Simulation summary

PBE+D3(BJ) gives PbSiP2 in P3m1 (-0.5% equibiaxial strain in (0001)) a lattice constant a of 3.701 Å, a lattice constant c of 8.469 Å, a density of 4.912 g/cm³, a mean distance to the nearest neighbour of 2.344 Å, a shortest distance from Si to its first shell of neighbours of 2.205 Å and a longest distance from Si to its first shell of neighbours of 2.335 Å. GGA-PBEsol gives lanthanum lutetium oxide in P3m1 a lattice constant a of 3.746 Å, a lattice constant c of 17.61 Å, a density of 8.421 g/cm³, a mean distance to the nearest neighbour of 2.300 Å, a shortest distance from Lu to its first shell of neighbours of 2.157 Å and a longest distance from Lu to its first shell of neighbours of 2.231 Å. LDA gives BaPbZr2O6 in Pmm2 (+1.5% equibiaxial strain in (001)) a lattice constant a of 4.191 Å, a lattice constant b of 8.374 Å, a lattice constant c of 4.122 Å, a density of 7.150 g/cm³, a mean distance to the nearest neighbour of 2.180 Å and a shortest distance from O to its first shell of neighbours of 2.004 Å. GGA-PBE gives Ge2BiSbTeSe4 in Cm (-1.2% equibiaxial strain in (100)) a lattice constant a of 13.32 Å, a lattice constant b of 5.783 Å, a lattice constant c of 9.285 Å, a density of 5.855 g/cm³, a mean distance to the nearest neighbour of 2.664 Å and a shortest distance from Ge to its first shell of neighbours of 2.553 Å. PBE+D3(BJ) gives Pt4SSe3Te4 in P3m1 (+1% [0001] uniaxial strain) a lattice constant a of 3.891 Å, a lattice constant c of 19.66 Å, a density of 10.05 g/cm³, a mean distance to the nearest neighbour of 2.598 Å, a shortest distance from Se to its first shell of neighbours of 2.552 Å and a longest distance from Se to its first shell of neighbours of 2.579 Å. PBE+U predicts that KLiFeO2 in Cccm has a lattice constant a of 8.955 Å, a lattice constant b of 9.000 Å and a lattice constant c of 6.866 Å. LDA predicts that Ni6GaSi in P4/mmm (+1% uniaxial strain along [110]) has a lattice constant a of 3.481 Å, a lattice constant c of 6.876 Å, a density of 8.969 g/cm³, a mean distance to the nearest neighbour of 2.420 Å, a shortest distance from Ga to its first shell of neighbours of 2.449 Å and a longest distance from Ga to its first shell of neighbours of 2.483 Å. GGA-PBE predicts that InBP2 in P-4m2 has a lattice constant a of 3.593 Å, a lattice constant c of 5.599 Å, a density of 4.309 g/cm³ and a mean distance to the nearest neighbour of 2.188 Å. GGA-PBE predicts that Li2MgMn3O8 in R-3m (-2.4% equibiaxial strain in (0001)) has a lattice constant a of 5.636 Å, a lattice constant c of 14.85 Å, a density of 4.035 g/cm³, a mean distance to the nearest neighbour of 1.908 Å, a shortest distance from Mg to its first shell of neighbours of 2.057 Å and a longest distance from Mg to its first shell of neighbours of 2.057 Å. r²SCAN+D3(BJ) gives InGaSeTe in R3m a lattice constant a of 4.047 Å, a lattice constant c of 25.32 Å, a density of 5.427 g/cm³ and a mean distance to the nearest neighbour of 2.632 Å. GGA-PBE gives Y5Si3C in P63/mcm (+3.6% uniaxial strain along [1-100]) a lattice constant a of 8.671 Å, a lattice constant c of 6.369 Å, a density of 4.435 g/cm³, a mean distance to the nearest neighbour of 2.766 Å, a shortest distance from Si to its first shell of neighbours of 2.976 Å and a longest distance from Si to its first shell of neighbours of 3.227 Å. GGA-PBEsol gives HfSi5N8 in I-4 (+0.8% [001] uniaxial strain) a lattice constant a of 6.655 Å, a lattice constant c of 6.637 Å, a density of 4.870 g/cm³, a mean distance to the nearest neighbour of 1.759 Å, a shortest distance from N to its first shell of neighbours of 1.711 Å and a longest distance from N to its first shell of neighbours of 1.810 Å. GGA-PBEsol predicts that CdHgTe2 in R3m (-1.5% uniaxial strain along [1-100]) has a lattice constant a of 4.561 Å, a lattice constant c of 45.15 Å, a density of 6.884 g/cm³, a mean distance to the nearest neighbour of 2.809 Å, a shortest distance from Hg to its first shell of neighbours of 2.812 Å and a longest distance from Hg to its first shell of neighbours of 2.822 Å. r²SCAN predicts that RuAl2 in Fddd (+2% uniaxial strain along [100]) has a lattice constant a of 4.798 Å, a lattice constant b of 7.954 Å, a lattice constant c of 8.740 Å, a density of 6.175 g/cm³, a mean distance to the nearest neighbour of 2.568 Å and a shortest distance from Ru to its first shell of neighbours of 2.568 Å. In experiments on RuAl2 (Fddd), a = 4.715 Å (on the paper's own axes). In experiments on unstrained RuAl2 (Fddd), the density is 6.206 g/cm³ (X-ray). GGA-PBE predicts that ordered Cs0.5Rb0.5 in P4/mmm has a lattice constant a of 5.304 Å, a lattice constant c of 7.347 Å, a density of 1.754 g/cm³, a mean distance to the nearest neighbour of 5.250 Å, a shortest distance from Rb to its first shell of neighbours of 5.250 Å and a longest distance from Rb to its first shell of neighbours of 5.304 Å. PBE+U gives barium cobalt tantalate in C2/m a lattice constant a of 10.09 Å, a lattice constant b of 5.818 Å, a lattice constant c of 7.160 Å and a β of the conventional cell of 90.10 °. GGA-PBEsol predicts that W2Mo in P-3m1 (+0.75% biaxial strain in the (0001) plane) has a lattice constant a of 4.484 Å, a lattice constant c of 2.708 Å, a density of 16.33 g/cm³, a mean distance to the nearest neighbour of 2.708 Å, a shortest distance from Mo to its first shell of neighbours of 2.708 Å and a longest distance from Mo to its first shell of neighbours of 2.740 Å. GGA-PBEsol gives zinc aluminate spinel a lattice constant a of 8.112 Å, a density of 4.562 g/cm³, a mean distance to the nearest neighbour of 1.927 Å, a shortest distance from Al to its first shell of neighbours of 1.923 Å and a longest distance from Al to its first shell of neighbours of 1.923 Å. As measured, it has a = 8.085 Å (gahnite, spinel, 299 K, X-ray diffraction) and a density of 4.55 g/cm³ (gahnite). PBE+D3(BJ) predicts that VPtTe4 in P2/m (+1.5% equibiaxial strain in (100)) has a lattice constant a of 5.522 Å, a lattice constant b of 3.892 Å, a lattice constant c of 6.940 Å, a density of 8.424 g/cm³, a mean distance to the nearest neighbour of 2.701 Å and a shortest distance from Te to its first shell of neighbours of 2.683 Å. GGA-PBE gives La3V4Ir4 in I-43m a lattice constant a of 7.732 Å. GGA-PBEsol gives Al3NPAs in P3m1 a lattice constant a of 3.657 Å, a lattice constant c of 9.100 Å, a density of 3.164 g/cm³, a mean distance to the nearest neighbour of 2.149 Å, a shortest distance from P to its first shell of neighbours of 2.296 Å and a longest distance from P to its first shell of neighbours of 2.350 Å. r²SCAN+rVV10 gives boron nitride in P-6m2 (+1% equibiaxial strain in (0001)) a lattice constant a of 2.527 Å, a lattice constant c of 6.455 Å, a density of 2.309 g/cm³, a mean distance to the nearest neighbour of 1.459 Å, a shortest distance from N to its first shell of neighbours of 1.459 Å and a longest distance from N to its first shell of neighbours of 1.459 Å. Experimentally, unstrained BN (hexagonal B12) has a density of 2.25 g/cm³ (X-ray density). Experimentally, unstrained BN (α-BN, graphite type, P-6m2) has a = 2.504, c = 6.674 Å. GGA-PBE gives In2AlGaAs4 in Pm (+2.25% equibiaxial strain in (010)) a lattice constant a of 7.051 Å, a lattice constant b of 4.146 Å, a lattice constant c of 7.463 Å, a density of 4.765 g/cm³, a mean distance to the nearest neighbour of 2.557 Å and a shortest distance from In to its first shell of neighbours of 2.656 Å. PBE+D3(BJ) gives AuSbPI in Pmc2_1 a lattice constant a of 4.136 Å, a lattice constant b of 5.153 Å, a lattice constant c of 9.139 Å, a density of 8.125 g/cm³, a mean distance to the nearest neighbour of 2.661 Å and a shortest distance from Au to its first shell of neighbours of 2.493 Å.